Simulation summary

[r2SCAN+SOC] CaRuCuSi2 in I-4m2, (100) surface, 6.0 Å film: surface energy = 1.52 J/m2
[r2SCAN+D3(BJ)] AuGaTe2 in Ibam, sheet, 2 layers: mean distance to the nearest neighbour = 2.605 Å, height between the outermost atoms = 7.890 Å, mean spacing of the layers = 4.891 Å
[r2SCAN] BaO9Si4 in P-6c2, #188, substitutional antimony impurity at the silicon site (6-fold site), site fraction 1/8: net spin moment of the cell = 0.999 μB, largest spin moment on one atom = 0.329 μB
[PBEsol] Nb2VMo in Fm-3m, (110) surface, 11.2 Å film: density of states within about 0.2 eV of the Fermi level = 1.178 states/eV per atom
[r2SCAN+D3(BJ)] Cd2S6TeZn5 in R3m, #160, neutral vacant sulfur site (site 5 of 6), 42 atoms per supercell, pure elements as reference: defect formation energy = 3.83 eV
[r2SCAN] ZnAl2O4 spinel in Fd-3m: lattice constant a = 8.081 Å; vs observed: a = 8.089 Å (spinel, powder)
[MS-PBEl] AlKS2(001) in C2/c, #15, 5.1 Å thick (remark: doubtful: the cells may differ in a second way, such as a distortion that only some of them made, so their differences needn't come from the stated change): ionization energy = 5.06 eV
[WC] Nb12AlSi5C6 in P-62m (remark: doubtful: it includes the strain energy of another functional's geometry): energy of mixing from Nb2AlC and Nb2SiC in the P63/mmc structure = 6.563 meV/atom
[r2SCANh] AgCl6Fr2In in Fm-3m, #225, substitutional oxygen impurity at the chlorine site, site fraction 1/24: net spin moment of the cell = 1 μB
[r2SCAN] B2 ruthenium monoaluminide, substitutional tungsten impurity at the ruthenium site, site fraction 1/32: lattice constant a = 2.989 Å, change in volume per atom = 0.616 %
[r2SCAN] AgCd2Ce in Fm-3m, #225, neutral vacant cerium site, 32 atoms per supercell, pure elements as reference (remark: doubtful): defect formation energy = 1.06 eV
[r2SCAN] GeIrMnTi in F-43m, #216: calculated band gap = 0.47 eV
[mBEEF] VW3(110) in Fm-3m, #225, 4.4 Å thick: calculated band gap = 0.00 eV
[PBEsol] Ga5MnSc6(001) in Immm, #71, 6.9 Å thick: density of states within about 0.2 eV of the Fermi level = 0.791 states/eV per atom
[HSE12] ordered Sn0.8Ge0.2Te(100) in I4, #79, 4.9 Å thick (remark: doubtful: the k-mesh, or the interpolation on it, may be too coarse): ionization energy = 4.66 eV
[r2SCAN] ilmenite (iron titanium trioxide): volume = 10.3 Å³/atom; vs observed: volume 10.53 Å³/atom (diffraction)
[r2SCAN] wolframite-type magnesium molybdate in P2/c, #13, substitutional iron impurity at the molybdenum site, site fraction 1/4 (remark: doubtful): mean distance from the doped site to its 4 nearest neighbours = 1.774 Å
[HSE06] AlRh5, (101) film, approximately 11 Å thick, {331} in cubic notation, with cobalt replacing the outermost rhodium: net moment = 0.54 μB/atom
[GW (G0W0@HSE06)] cubic perovskite potassium metatantalate: calculated widest gap near the Fermi level = 3.308 eV, calculated gap between filled and empty levels = 3.308 eV; vs observed: band gap 3.6 eV (perovskite)
[PBEsol+D3(BJ)] Cd2MgO4Sn in Amm2, #38, neutral cadmium on the magnesium site, 32 atoms per supercell, pure elements as reference (remark: doubtful: it includes the strain energy of another functional's geometry): defect formation energy = 3.43 eV
[HSE06] GdPPt(11-20) in P-6m2, #187, 10.3 Å thick: net moment = 2.37 μB/atom
[r2SCAN+D3(BJ)+SOC] Nb3ScTa5 in Imm2, #44 (remark: doubtful: it includes the strain energy of another functional's geometry): energy of mixing from ScNb8 and ScTa8 in the I4/mmm structure = -5.417 meV/atom
[HSE06] MnSe3Sn4Te2 in Cm, #8: largest spin moment on one atom = 4.521 μB
[r2SCAN] AuCuIn4(101) in P4/mmm, #123, 7.4 Å thick (remark: doubtful): density of states within about 0.2 eV of the Fermi level = 0.460 states/eV per atom